DFT results

Task: estimate the r2SCAN+rVV10 result for AlSe (space group No. 194).
Answer: mean atomic volume 25.0 A^3/atom

Q: What does DFT-r2SCAN give for HfO2 (space group No. 60)?
A: The mean atomic volume is 12.2 A^3/atom.
Experiment gives HfO2 (P21/c) a volume of 11.53 Å³/atom (diffraction).

Task: estimate the DFT-r2SCAN result for Zr7HfO12S4 (space group No. 4).
Answer: mean atomic volume 12.8 A^3/atom

Task: estimate the r2SCAN+rVV10 result for rock salt PaC.
Answer: mean atomic volume 16.3 A^3/atom

Task: estimate the r2SCAN+rVV10 result for BiInGe2Te6 (space group R3).
Answer: mean atomic volume 32.8 A^3/atom

Q: What does DFT-r2SCAN give for NaCs2As3O9 (space group No. 146)?
A: The mean atomic volume is 19.0 A^3/atom.

Task: estimate the DFT-r2SCAN result for YbOs3PtSb12 (space group R-3).
Answer: mean atomic volume 24.2 A^3/atom

Q: What does r2SCAN+rVV10 give for AgSbTe2 (space group No. 113)?
A: The mean atomic volume is 30.7 A^3/atom.
In experiments on AgSbTe2 (P4/mmm), the volume is 27.91 Å³/atom (293 K, diffraction).

Task: estimate the DFT-r2SCAN result for ScCs2P2O6ClF2 (space group No. 164).
Answer: mean atomic volume 18.9 A^3/atom

Task: estimate the DFT-r2SCAN result for Na3KC18F2 (space group No. 191).
Answer: mean atomic volume 11.2 A^3/atom

Q: What does DFT-HSE06 give for MgCN2 (space group No. 122)?
A: The mean atomic volume is 7.5 A^3/atom.

Task: estimate the DFT-HSE06 result for Ga5InN6 (space group No. 146).
Answer: mean atomic volume 12.0 A^3/atom